DFT results

DFT-HSE06 predicts that Ge₆S₃Se₂Te (Cm) has a computed largest spacing between adjacent energy levels near the Fermi level of 0.614 eV and a computed HOMO-LUMO gap of 0.614 eV.
DFT (LDA) predicts that Al₂As₄Ga₃P (P1) has a computed largest spacing between adjacent energy levels near the Fermi level of 1.068 eV and a computed HOMO-LUMO gap of 1.068 eV.
DFT-HSE06 predicts that Hfᵢ⁰ in CaF₈HfLi₂ (I4̄) (24-atom cell) has a computed largest spacing between adjacent energy levels near the Fermi level of 4.612 eV, a computed HOMO-LUMO gap of 1.763 eV, a cell spin magnetic moment of 2 Bohr magnetons and a maximum spin magnetic moment on a single atom of 0.273 Bohr magnetons.
SCAN+rVV10 predicts that V_K⁰ in KO₄S (P1̄) (24-atom cell) has a computed largest spacing between adjacent energy levels near the Fermi level of 3.816 eV and a computed HOMO-LUMO gap of 0.491 eV.
GW (G₀W₀@r2SCAN) predicts that cinnabar-type HgO has a computed largest spacing between adjacent energy levels near the Fermi level of 2.503 eV and a computed HOMO-LUMO gap of 2.503 eV. When HgO (Pnma) is measured, the band gap is 2.19 eV (powder, photoconductivity).
DFT-HSE06 predicts that a neutral Ni vacancy in NiSeO3 (Pnma) (40-atom cell) (remark: not the ground state) has a computed largest spacing between adjacent energy levels near the Fermi level of 1.348 eV, a computed HOMO-LUMO gap of 0.951 eV, a cell spin magnetic moment of 12 Bohr magnetons and a maximum spin magnetic moment on a single atom of 1.767 Bohr magnetons.
DFT-HSE06 gives a neutral Zn vacancy (next to 4 Te) in Hg2Zn2STe3 (Cm) (32-atom cell) a computed largest spacing between adjacent energy levels near the Fermi level of 0.557 eV and a computed HOMO-LUMO gap of 0.000 eV.
DFT-r2SCAN predicts that Zn_Hg in Cd₂Hg₂SeTe₃ (P4̄m2) (1 in 8) has a computed largest spacing between adjacent energy levels near the Fermi level of 0.239 eV and a computed HOMO-LUMO gap of 0.239 eV.
DFT-PBEsol predicts that Ga_Zr in baddeleyite (O₂Zr) (1 in 8) has a computed largest spacing between adjacent energy levels near the Fermi level of 3.485 eV and a computed HOMO-LUMO gap of 0.000 eV. In experiments on undoped O2Zr (P21/c), the band gap is 5.5 eV.
DFT-r2SCAN gives H_O (next to 2 Ca and 4 Sr) in CaO₄Sr₃ (Pm3̄m) (1 in 16) a computed largest spacing between adjacent energy levels near the Fermi level of 3.797 eV and a computed HOMO-LUMO gap of 0.000 eV.
r2SCAN+D4 gives Cl_Br in AgBr₄H₂Rb (I222) (1 in 16) a computed largest spacing between adjacent energy levels near the Fermi level of 3.394 eV and a computed HOMO-LUMO gap of 3.394 eV.
DFT-HSE06 predicts that Fe substituting for Al in BaAl2O4 (P6322) (8.33% Fe) has a computed largest spacing between adjacent energy levels near the Fermi level of 4.886 eV, a computed HOMO-LUMO gap of 4.886 eV, a cell spin magnetic moment of 5 Bohr magnetons and a maximum spin magnetic moment on a single atom of 4.095 Bohr magnetons. As measured, BaAl2O4 (P63) has an optical gap of 6.5 eV (roughly, at 10 K, by ultraviolet excitation spectroscopy, on a powder).
DFT-HSE06 predicts that Br_Cl in elpasolite Cl₆Cs₂NaU (1 in 18) has a computed largest spacing between adjacent energy levels near the Fermi level of 2.935 eV, a cell spin magnetic moment of 9 Bohr magnetons and a maximum spin magnetic moment on a single atom of 2.703 Bohr magnetons.
vdW-DF-cx gives Ni_V in tetragonal scheelite BiO₄V (I4₁/a) (1 in 4) a computed largest spacing between adjacent energy levels near the Fermi level of 0.716 eV and a computed HOMO-LUMO gap of 0.000 eV.
HISS+SOC gives Lu substituting for Sb (site 1 of 2) in hexagonal GeSb4Te7 (1 in 12) a computed largest spacing between adjacent energy levels near the Fermi level of 0.308 eV and a computed HOMO-LUMO gap of 0.308 eV. Measurements on GeSb4Te7 (amorphous) find an optical gap of 0.5 eV (film, optical transmission).
rVV10 gives V_Ga⁰ (site 3 of 8) in Ga₈S₂Se₅Te (P1) (32-atom cell) (remark: doubtful) a computed largest spacing between adjacent energy levels near the Fermi level of 0.475 eV.